{"formula": "Pt2Ni", "sg": "I4/mmm", "xc": "DFT (r2SCAN)", "atomic volume [Å³/atom]": 13.9}
{"formula": "HfTi2Te2Se4", "sg": "C2/c", "xc": "r2SCAN+D3(BJ)", "atomic volume [Å³/atom]": 25.0}
{"formula": "Mg2Sc4SnSi3", "sg": "Amm2", "xc": "DFT (r2SCAN)", "atomic volume [Å³/atom]": 19.8}
{"formula": "Cl6HgK2Mn", "sg": "P-1", "xc": "DFT (r2SCAN)", "remark": "not the ground state", "atomic volume [Å³/atom]": 26.3}
{"formula": "Al12TaW3", "sg": "Immm", "xc": "PET-OMAD-S (machine-learned potential)", "atomic volume [Å³/atom]": 15.0}
{"formula": "KSnFBr2", "sg": "P21/m", "xc": "r2SCAN+D3(BJ)", "atomic volume [Å³/atom]": 27.1}
{"formula": "Mo3Si4Tb2", "sg": "P2_1/c", "xc": "DFT (PBEsol)", "atomic volume [Å³/atom]": 16.3}
{"formula": "Ti3Mo2", "sg": "R-3m", "xc": "EAM (force field)", "atomic volume [Å³/atom]": 16.8}
{"formula": "Cu2MnS4Si", "sg": "I-42m", "xc": "DFT (PBEsol)", "atomic volume [Å³/atom]": 17.8}
{"formula": "Hf5TiMo2C4N4", "sg": "C2", "xc": "DFT (PBEsol)", "atomic volume [Å³/atom]": 11.2}
{"formula": "MoS3SeW", "sg": "P2/m", "xc": "HSE06+D3", "atomic volume [Å³/atom]": 18.4}
{"formula": "Ac4Cl5Co", "sg": "Immm", "xc": "r2SCAN+rVV10", "atomic volume [Å³/atom]": 30.4}
{"formula": "N2PW3", "sg": "P-62c", "xc": "DFT (r2SCAN)", "atomic volume [Å³/atom]": 11.8}
{"formula": "Bi2Rh2Sr", "sg": "P2_1/m", "xc": "DFT (r2SCAN)", "atomic volume [Å³/atom]": 24.3}
{"formula": "InN3O6Tl2", "sg": "C2", "xc": "DFT (r2SCAN)", "atomic volume [Å³/atom]": 16.1}
{"formula": "Se2SnTa", "sg": "P-6m2", "xc": "r2SCAN+SOC", "atomic volume [Å³/atom]": 23.6}
{"formula": "S5Se3", "sg": "P1", "xc": "PBEsol+D3(BJ)", "atomic volume [Å³/atom]": 22.5}
{"formula": "Ca2IrPtN2", "sg": "Pmmm", "xc": "PET-OMat-S (machine-learned potential)", "atomic volume [Å³/atom]": 17.1}
{"formula": "NiSn", "sg": "P6/mmm", "xc": "MACE-MPA-0 (machine-learned potential)", "atomic volume [Å³/atom]": 17.4, "experiment": "NiSn (P63/mmc): volume = 18.18 Å³/atom (diffraction)"}
{"formula": "ordered CdS0.6Se0.4", "sg": "Cm", "xc": "DFT (r2SCAN)", "atomic volume [Å³/atom]": 26.8}
{"formula": "KSbZn", "sg": "P6_3/mmc", "xc": "DFT (PBEsol)", "atomic volume [Å³/atom]": 30.0, "experiment": "volume = 31.24 Å³/atom (diffraction)"}
{"formula": "O3PbTi", "sg": "C2/m", "xc": "DFT (r2SCAN)", "atomic volume [Å³/atom]": 14.0, "experiment": "O3PbTi (P4mm): volume = 12.67 Å³/atom (158 K, diffraction)"}
{"formula": "MoPdTa2", "sg": "P4/mmm", "xc": "DFT (r2SCAN)", "atomic volume [Å³/atom]": 16.6}
{"formula": "GeMg2O4", "sg": "Fd-3m", "xc": "DFT (r2SCAN)", "atomic volume [Å³/atom]": 10.0, "experiment": "volume = 10.01 Å³/atom (diffraction)"}